DFT results

sX-LDA run on HgIn2PbCl4 (space group C2/m, no. 12) finished: computed smallest valence-to-conduction band gap at the same k-point = 2.353 eV
HSE06@PBE run on TeSe5 (space group C2, no. 5), (1 0 0) facet, 15.8 Å film finished: computed smallest valence-to-conduction band gap at the same k-point = 1.063 eV
HSE run on LaBrI2 (space group P21/m, no. 11), (0 0 1) facet, 15.0 Å film finished: computed smallest valence-to-conduction band gap at the same k-point = 3.736 eV
HSE run on BaAgBiTe3 (space group P21/m, no. 11), (0 1 0) facet, 9.0 Å film finished: computed smallest valence-to-conduction band gap at the same k-point = 1.682 eV
TASK run on ordered Hg0.5Zn0.5S (space group Pmc21, no. 26), (0 1 0) facet, 20.7 Å film finished: computed smallest valence-to-conduction band gap at the same k-point = 1.893 eV
HSE run on MgHg2ZnTe4 (space group R3m), (11-20) surface, 4.5 Å film finished: computed smallest valence-to-conduction band gap at the same k-point = 2.547 eV
GGA-PBEsol run on Cs2TlSb (space group P21/m, no. 11), (0 1 0) facet, 7.1 Å film finished: computed smallest valence-to-conduction band gap at the same k-point = 0.408 eV
HSE06+D3 run on ordered Hf0.6Zr0.4S1.8Te0.2 (space group Cm, no. 8) finished: computed smallest valence-to-conduction band gap at the same k-point = 0.819 eV
GGA-PBEsol run on orthorhombic calcium tin oxide, (1 0 0) facet, 5.7 Å film finished: computed smallest valence-to-conduction band gap at the same k-point = 1.968 eV
HSE06+D3(BJ) run on Sb2S3 (space group P21/m), sheet, 1 layer finished: computed smallest valence-to-conduction band gap at the same k-point = 1.588 eV, hole effective mass (harmonic mean over directions) = 0.167 m_0; vs measured: bulk Sb2S3 (Pnma): smallest direct gap 1.72 eV (single crystal, direct, optical absorption)
HSE run on HfNH (space group F-43m, no. 216), (1 1 0) facet, 7.0 Å film finished: computed smallest valence-to-conduction band gap at the same k-point = 2.812 eV
HSE06+D3 run on ordered In0.5Ga0.5S0.5Te0.5 (space group R3m, no. 160), nanosheet, 2 layers finished: computed smallest valence-to-conduction band gap at the same k-point = 1.786 eV, hole effective mass (harmonic mean over directions) = 3.022 m_0
HSE12s run on NaSnF2Br (space group P21/m, no. 11), (0 1 0) facet, 4.0 Å film finished: computed smallest valence-to-conduction band gap at the same k-point = 5.026 eV
HSE12s run on Ga2Te5 (digallium pentatelluride) (space group Cmc21, no. 36) finished: computed smallest valence-to-conduction band gap at the same k-point = 1.393 eV; vs measured: Ga2Te5 (I4/m): smallest direct gap 1.36 eV (film, optical absorption corrected for scattering)
HISS+SOC run on YHBrI (space group P-3m1, no. 164) finished: computed smallest valence-to-conduction band gap at the same k-point = 4.429 eV
GGA-PBEsol run on RbScS2, slab cut parallel to the (11-20) plane, about 10 Å thick, with Na for the outermost Rb finished: computed smallest valence-to-conduction band gap at the same k-point = 1.441 eV
HSE run on ordered MoSe1.6Te0.4 (space group Cm, no. 8), nanosheet, 2 layers finished: computed smallest valence-to-conduction band gap at the same k-point = 1.800 eV
MS0 run on ordered HfS1.75Se0.25 (space group Cm, no. 8), nanosheet, 2 layers finished: computed smallest valence-to-conduction band gap at the same k-point = 1.392 eV
HISS run on SrThBr6 (space group Pmma, no. 51), nanosheet, 2 layers finished: computed smallest valence-to-conduction band gap at the same k-point = 4.280 eV, hole effective mass (harmonic mean over directions) = 1.027 m_0
GGA-PBEsol run on K2Se5 (potassium pentaselenide) (space group C2/m, no. 12), (1 1 0) facet, 12.3 Å film finished: computed smallest valence-to-conduction band gap at the same k-point = 1.153 eV
HISS run on ZrMoN2 (space group P31m, no. 157), (10-10) facet, 15.1 Å film finished: computed smallest valence-to-conduction band gap at the same k-point = 0.220 eV
HSE12 run on KLi2SbSe4 (space group I-42m, no. 121) finished: computed smallest valence-to-conduction band gap at the same k-point = 2.672 eV
r²SCAN run on RbVCl6 (space group C2/m, no. 12), (0 1 0) facet, 10.3 Å film finished: computed smallest valence-to-conduction band gap at the same k-point = 1.107 eV
HSE run on RbHgBr3 (space group C2/m, no. 12), (1 1 0) facet, 8.3 Å film finished: computed smallest valence-to-conduction band gap at the same k-point = 3.796 eV